aluminum oxide (Al2O3) (No. 160) (+1.5% isotropic strain within the (0001) plane) was studied in GLLB-SC, where its computed smallest valence-to-conduction band gap at the same k-point equals 7.069 eV. Measurements on unstrained Al2O3 (α, R-3c) find a band gap of 8.8 eV (direct).

Within HSEsol, Ag2GeTe2S (No. 36) is found to have a computed smallest valence-to-conduction band gap at the same k-point of 0.930 eV.

ZnHgTi2O6 (No. 146) was studied in HSE06, where its computed smallest valence-to-conduction band gap at the same k-point equals 4.070 eV.

CaCd2Sb2 (No. 164) was studied in HSE06, where its computed smallest valence-to-conduction band gap at the same k-point equals 0.824 eV.

Within r2SCAN, Sn5S2Se2Te (No. 160) (+2.4% isotropic strain within the (10-10) plane) (remark: doubtful: the gap is so narrow that the bands may be crossed or inverted) is found to have a computed smallest valence-to-conduction band gap at the same k-point of 0.244 eV.

InPS4 (I-4) (+0.5% uniaxial strain along [001]) was studied in HSE06, where its computed smallest valence-to-conduction band gap at the same k-point equals 3.652 eV. Experiment gives unstrained InPS4 (I-4) a band gap of 3.44 eV.

palmierite-type Ba3Nb2O8 (-3% isotropic strain within the (10-10) plane) was studied in HSE06, where its computed smallest valence-to-conduction band gap at the same k-point equals 6.311 eV.

Within WC, LuTlS2 (R-3m) is found to have a computed smallest valence-to-conduction band gap at the same k-point of 2.257 eV.

Mg3ZnO4 (C2/m) was studied in LDA, where its computed smallest valence-to-conduction band gap at the same k-point equals 3.736 eV.

Within MGGAC, MgTiN2 (R-3m) is found to have a computed smallest valence-to-conduction band gap at the same k-point of 2.019 eV.

Within DD-r2SCANH, NaAgC2 (No. 123) is found to have a computed smallest valence-to-conduction band gap at the same k-point of 3.619 eV.

strontium scandate (SrSc2O4) (No. 40) was studied in HISS, where its computed smallest valence-to-conduction band gap at the same k-point equals 5.823 eV.

Pt3S4Se2 (No. 156) was studied in r2SCAN, where its computed smallest valence-to-conduction band gap at the same k-point equals 0.833 eV.

Au2ZnSiTe4 (I-42m) was studied in r2SCANh, where its computed smallest valence-to-conduction band gap at the same k-point equals 0.327 eV.

Cd3Se2Te (No. 156) (+3% isotropic strain within the (0001) plane) was studied in PBE0, where its computed smallest valence-to-conduction band gap at the same k-point equals 1.672 eV, its total energy per atom referenced to zero strain equals 13.30 meV per atom and its average in-plane stress (tensile positive) equals 2.226 GPa.

AgSnGaF6 (No. 143) was studied in PBEsol+D3(BJ) (remark: doubtful: this method may have relaxed the cell to another structure than the given one), where its computed smallest valence-to-conduction band gap at the same k-point equals 3.516 eV.

Within r2SCAN+D4, In4AlSb3P2 (No. 8) (+0.5% isotropic strain within the (001) plane) is found to have a computed smallest valence-to-conduction band gap at the same k-point of 0.469 eV.

Within LDA, Al5P3As2 (C2) is found to have a computed smallest valence-to-conduction band gap at the same k-point of 1.835 eV.

AlB3AsSb3 (Pmm2) was studied in rMGGAC, where its computed smallest valence-to-conduction band gap at the same k-point equals 0.955 eV.

M-type lutetium tantalate (No. 15) (-1.5% uniaxial deformation along [001], cell otherwise fixed) was studied in vdW-DF-cx, where its computed smallest valence-to-conduction band gap at the same k-point equals 4.153 eV.

Within r2SCAN, Ba2GaNbO6 (No. 225) ((111)-plane biaxial strain: +3%, cell clamped out of plane) is found to have a computed smallest valence-to-conduction band gap at the same k-point of 3.530 eV.

Within HSE06, RbIrSe2 (No. 160) (using the KIrSe2 cell parameters) is found to have a computed smallest valence-to-conduction band gap at the same k-point of 2.138 eV.

Within HSE06, BeZn3Te4 (P-4m2) is found to have a computed smallest valence-to-conduction band gap at the same k-point of 2.651 eV.

Within HISS, cubic copper(I) nitride (+2.4% isotropic strain within the (110) plane) is found to have a computed smallest valence-to-conduction band gap at the same k-point of 1.917 eV, a total energy per atom referenced to zero strain of 8.258 meV per atom and an average in-plane stress (tensile positive) of 3.901 GPa. Experiment gives Cu3N (Pm-3m) a smallest direct gap of 2.22 eV (film, deposited at N2 flow ratio 0.7, 5.0 Pa, Tauc plot).

CuScSe2 (No. 122) was studied in LDA, where its computed smallest valence-to-conduction band gap at the same k-point equals 1.376 eV.

Na2CaGeCl6 (No. 146) (-0.75% isotropic strain within the (0001) plane) was studied in vdW-DF-C09, where its computed smallest valence-to-conduction band gap at the same k-point equals 4.047 eV.

Within r2SCAN, Rb3PSe4 (No. 217) is found to have a computed smallest valence-to-conduction band gap at the same k-point of 2.275 eV.

Within MS-PBEl, AuAlTe2 (No. 166) is found to have a computed smallest valence-to-conduction band gap at the same k-point of 1.365 eV.

Within BEEF-vdW, C2HgN2Se2 (No. 14) is found to have a computed smallest valence-to-conduction band gap at the same k-point of 2.130 eV.

InAl4PAs4 (No. 160) (+2% isotropic strain within the (0001) plane) was studied in GW (G0W0@r2SCAN), where its computed smallest valence-to-conduction band gap at the same k-point equals 1.803 eV.

Pb4SSeTe2 (No. 156) was studied in HSE06, where its computed smallest valence-to-conduction band gap at the same k-point equals 1.394 eV and its hole conductivity effective mass (directional harmonic mean) equals 0.398 m₀.

Within M06-2X, zinc hexafluorostannate (ZnSnF6) (No. 148) is found to have a computed smallest valence-to-conduction band gap at the same k-point of 8.107 eV.